First-principles data

permingeatite (Cu3SbSe4) by r²SCAN -> bulk modulus B 65 GPa
osmium sesquisilicide [Pbcn, No. 60] by RPBE -> lattice parameter along the a axis 11.281 Å, b 9.056 Å, c lattice constant 5.644 Å [observed: a = 11.094, b = 8.927, c = 5.551 Å (diffraction, on the paper's own axes)]